{"compound": "LaLuNb2S8", "space_group": "I-4", "method": "HSE06", "calculated band-gap energy [eV]": 1.76}
{"compound": "Ti2CSb", "space_group": "P63/mmc", "method": "PBEsol", "calculated band-gap energy [eV]": 0.00}
{"compound": "Au2Al2SSe3", "space_group": "C2", "method": "r2SCAN", "calculated band-gap energy [eV]": 2.28}
{"compound": "Mg2Hf2AsP3", "space_group": "Pm", "system": "under 1.5 GPa", "method": "PBEsol", "calculated band-gap energy [eV]": 0.00}
{"compound": "ScBiV2O8", "space_group": "I-4m2", "method": "PBEsol", "calculated band-gap energy [eV]": 2.15}
{"compound": "A15 Ti3Ir", "method": "MS-PBEl", "calculated band-gap energy [eV]": 0.00, "measured": "band gap 0 eV (A15, a metal, no gap)"}
{"compound": "Ta2V2WCr", "space_group": "P4mm", "method": "HISS", "calculated band-gap energy [eV]": 0.00}
{"compound": "Hf4PtRh", "space_group": "P4/mmm", "method": "r2SCAN", "calculated band-gap energy [eV]": 0.00}
{"compound": "NaCuF2", "space_group": "P6_3/mmc", "method": "HSE06", "calculated band-gap energy [eV]": 2.12}
{"compound": "BaSrScAsO6", "space_group": "F-43m", "method": "QSGW", "calculated band-gap energy [eV]": 6.70}
{"compound": "HfTaCN", "space_group": "Pmma", "system": "fixed HfZrCN cell", "method": "HSE06", "calculated band-gap energy [eV]": 0.00}
{"compound": "PbCd4Se5", "space_group": "Imm2", "system": "+1.8% shear deformation between [100] and [010]", "method": "PBEsol+D3(BJ)", "calculated band-gap energy [eV]": 1.42}
{"compound": "Zr3Sn", "space_group": "Pmmn", "method": "TM", "calculated band-gap energy [eV]": 0.00, "measured": "Zr3Sn (A15, Pm-3n): band gap 0 eV (a metal, no gap)"}
{"compound": "Ba2PtAu", "space_group": "Amm2", "system": "under 6 GPa", "method": "HSE06", "calculated band-gap energy [eV]": 0.00}
{"compound": "Sr2CaO3", "space_group": "P-3m1", "method": "DD-RSH-CAM", "calculated band-gap energy [eV]": 6.31}
{"compound": "TiSiO4", "space_group": "Cmmm", "system": "fixed SnSiO4 cell", "method": "HSE06", "calculated band-gap energy [eV]": 2.56}
{"compound": "Ge3Si7", "space_group": "Imm2", "system": "+1% strain along [010], no Poisson relaxation", "method": "HSE06", "calculated band-gap energy [eV]": 0.96, "measured": "Si0.7Ge0.3 (alloy, amorphous): optical gap 1.55 eV (film, hydrogenated (a-Si1-xGex:H), glow discharge)"}
{"compound": "GaSb", "space_group": "R-3m", "method": "HSE12s", "calculated band-gap energy [eV]": 0.48, "measured": "GaSb (zinc blende, F-43m): band gap 0.73 eV (300 K, direct)"}
{"compound": "AuCd5", "space_group": "P-62m", "method": "HISS", "calculated band-gap energy [eV]": 0.00}
{"compound": "Mg2Hg3Se3Te2", "space_group": "R3m", "system": "+3% biaxial strain parallel to (0001)", "method": "B3PW91", "calculated band-gap energy [eV]": 0.34}
{"compound": "LaSF", "space_group": "R-3m", "method": "HSE06", "calculated band-gap energy [eV]": 3.67, "measured": "LaSF (P4/nmm): band gap 2.8 eV (optical absorption edge)"}
{"compound": "CaScCu2Pb2", "space_group": "P-3m1", "system": "+1% biaxial strain parallel to (0001)", "method": "HSE06", "calculated band-gap energy [eV]": 0.00}
{"compound": "Ba2SrMgO", "space_group": "P4/mmm", "method": "LDA", "calculated band-gap energy [eV]": 0.00}
{"compound": "NiAs-type MgTe", "space_group": "P63/mmc", "system": "+3% biaxial strain in the (11-20) plane", "method": "HSE06", "calculated band-gap energy [eV]": 1.33, "measured": "unstrained MgTe (phase not stated): band gap 3.49 eV"}